Computed values

KAgBr2 (P-3m1) was studied in DFT-LDA, where its computed E_g equals 2.00 eV.

galena (PbS) (Fm-3m) (+0.75% uniaxial strain along [001]) was studied in PET-OMat-S (machine-learned potential) (remark: without LO-TO splitting), where its highest optical phonon frequency at Γ equals 43 cm-1. As measured, unstrained PbS (Fm-3m) has a highest zone-centre phonon of 65.04 cm⁻¹ (300 K, zone-centre TO phonon).

1T-HfS2 (ε_biax = -3% in the (0001) plane) was studied in PBE+D3(BJ), where its out-of-plane strain ε_⊥ for the (0001) orientation equals 1.049 %.

Within DFT (PBE), LaTiO2Se (P4/mmm, #123) is found to have an atomic volume of 16.6 Å³ per atom.